Computed values

Al₂NiCo (P2/m), (010) biaxial strain, ε = +1.5% | MACE-MPA-0 (machine-learned potential) | cell volume per atom: 12.5 Å3/atom
Al₂InGaN₄ (P4/mmm), 2 GPa | PBEsol | cell volume per atom: 9.8 Å3/atom
PbAuO₂ (P6₃/mmc), ε_[0001] = +1.6%, uniaxial | PBE | cell volume per atom: 19.0 Å3/atom
titanium tetrabromide (TiBr₄) (C2/c), (001) biaxial strain, ε = -2.4% | PBE+D3(BJ) | cell volume per atom: 28.0 Å3/atom [observed: unstrained TiBr4 (Pa-3): volume = 35.67 Å³/atom (diffraction)]
PdTiGe (P-62m), (0001) biaxial strain, ε = -2% | SevenNet-0 (machine-learned potential) | cell volume per atom: 15.7 Å3/atom [observed: unstrained PdTiGe (P-62m): volume = 15.52 Å³/atom (293 K, diffraction)]
cubic tin(II) telluride | r2SCAN | cell volume per atom: 32.3 Å3/atom [observed: volume = 31.55 Å³/atom (diffraction)]
Li4GeCO6 (C2), at 16 GPa | PBEsol | cell volume per atom: 8.2 Å3/atom
Sn₈CoRu (I-4c2) | vdW-DF-cx | cell volume per atom: 23.1 Å3/atom
Ga₃InN₃As (P3m1) | PBEsol | cell volume per atom: 14.9 Å3/atom
Ru₂CaBaO₆ (I-42m) | r2SCAN | cell volume per atom: 12.3 Å3/atom
NaCaLaCl6 (P312) | PBEsol | cell volume per atom: 28.0 Å3/atom
Ru₃VZr₂Si₃ (Amm2) | LDA (remark: doubtful) | cell volume per atom: 14.6 Å3/atom